Computed values

In3PAsSb (Imm2), (001) plane strained biaxially by +1.5% | DFT-PBE | V/N 30.8 Å³ per atom
GeTa4C4Sn (P3m1), strained +2.25% in shear between [11-20] and [1-100] | DFT-PBEsol | mean nearest-neighbour (NN) spacing 2.134 Å | shortest center-to-vertex distance in the Ge coordination polyhedron 2.665 Å | maximum first-shell bond length around germanium 2.768 Å
SnGe2SiO8 (Pmmm) | DFT (LDA) (remark: doubtful: it includes the strain energy of another functional's geometry) | formation enthalpy -2.27 eV/atom
C-type lanthana | DFT-PBEsol | calculated E_gap 3.42 eV [experiment: La2O3 (C-form, Ia-3): optical gap 5.6 eV (film, onset of strong absorption, UV absorption edge)]
Y2ScInN4 (Pmmm), strained +6.75% in shear between [100] and [010] | TPSS | conduction-band effective mass 0.19 m_e
CuInCr4S8 (F-43m) | MACE-MPA-0 (machine-learned potential) | Hill-averaged shear modulus GH 36.70 GPa | Young's modulus (Voigt–Reuss–Hill average) 95.77 GPa | C11 123.5 GPa | C12 60.78 GPa | C44 40.77 GPa | VRH Poisson's ratio 0.305
Na4B2O5 (C2/c), (100) plane strained biaxially by +2% | PET-MAD-S 1.6 (machine-learned potential) | energy difference ΔE with respect to the unstrained lattice 2.385 meV atom⁻¹ | average in-plane stress (σxx + σyy)/2 (tensile > 0) 1.614 GPa
antiperovskite Mn3GaC | DFT (r2SCAN) | magnetic moment 1.27 μB/atom [experiment: saturation moment per atom 0.6622 μB (powder, in a saturating field, 4.2 K, high-field magnetisation)]